DFT results

r²SCAN run on AlGa4InSb6 in Cm, under biaxial strain of +3% in the (001) plane, other dimensions fixed finished: mean in-plane normal stress in the tension-positive convention = 3.163 GPa
r²SCAN run on Mo2CrN3 in Cmc21, +1.2% biaxial strain in the (001) plane finished: DOS within ~0.4 eV of EF = 0.628 states/eV per atom, energy relative to the unstrained structure = 4.835 meV/atom, mean in-plane normal stress in the tension-positive convention = 6.664 GPa
PBE run on PdPtSi2 in Pmc21, under biaxial strain of +3.6% in the (010) plane, other dimensions fixed finished: DOS within ~0.2 eV of EF = 0.265 states/eV per atom
optB88-vdW run on stannite CoCu2S4Si finished: DOS within ~0.4 eV of EF = 0.373 states/eV per atom, largest atomic spin magnetic moment = 2.080 μB
PBE run on Al3Cu2 in P-3m1, ε_biax = +0.8% in the (0001) plane finished: lattice constant a = 4.175 Å, unit-cell parameter c = 5.028 Å, density = 4.551 g/cm³, ⟨dNN⟩ = 2.478 Å, d_min(Cu–first shell) = 2.463 Å, longest Cu bond length in the first coordination shell = 2.892 Å; vs measured: unstrained Al3Cu2 (P-3m1): a = 4.106, c = 5.094 Å (powder)
HSE06@PBE run on Cd3SeTe2 in Imm2, +1.5% biaxial strain in the (010) plane, other dimensions held finished: theoretical band gap = 1.15 eV
r²SCAN run on In3STe2 in I4/mmm, at p = 6 GPa finished: theoretical band gap = 0.00 eV
PBEsol run on Ge2Sb2Te5 in Cm, -1% biaxial strain in the (001) plane finished: atomic volume = 29.4 Å³ per atom
PBEsol run on Cl6Cs2GeSn in P4/mmm finished: theoretical lowest direct bandgap = 0.240 eV
PBE run on AlCsSTe in Pmm2 finished: frequency of the lowest Γ-point optical mode (negative values denote imaginary frequencies) = 35.17 cm⁻¹
LAK run on CoIrRu2 in P-6m2 (remark: doubtful) finished: magnetic moment = 0.47 μ_B/atom
vdW-DF run on Cd2SSe in P4/mmm (remark: doubtful) finished: DOS within ~0.4 eV of EF = 0.113 states/eV per atom
rVV10 run on MoCrSe6 in Pm finished: atomic volume = 29.1 Å³ per atom
PBEsol run on Ag2InSn in P3m1 finished: ΔHf = 0.05 eV per atom
Vashishta (force field) run on InP, ε_biax = +1.5% in the (001) plane finished: atomic volume = 25.6 Å³ per atom; vs measured: unstrained InP (F-43m): volume = 25.27 Å³/atom (diffraction)
HSE06 run on Ba2O6TiZr in Pmm2 finished: theoretical band gap = 3.85 eV; vs measured: Ba2O6TiZr (alloy, Pm-3m): band gap = 3.3 eV (diffuse reflectance)
PBE run on W3MoC4 in Amm2, +1.5% uniaxial strain along [100] finished: theoretical band gap = 0.00 eV
PW91 run on FeO in Fm-3m, ε_biax = +0.5% in the (001) plane finished: magnetic moment = 2.00 μ_B/atom
rev-vdW-DF2 run on GeSb2Te4 in I-4m2 finished: atomic volume = 33.0 Å³ per atom
PBE run on Ge3C in P3m1, at 8 GPa finished: atomic volume = 16.5 Å³ per atom
MACE-MPA-0 (machine-learned potential) run on HfN2OSi in P21 finished: K0 = 54 GPa
PBE run on BaCaO6Ti2 in P4mm, +1% strain applied along the [110] axis finished: atomic volume = 12.9 Å³ per atom
LDA run on BrI2In3 in P-6m2 finished: second-order elastic constant C13 = 23.17 GPa, second-order elastic constant C33 = 38.82 GPa, second-order elastic constant C44 = 14.77 GPa
PBEsol run on GeHfO8SiTi in Imm2 finished: atomic volume = 10.0 Å³ per atom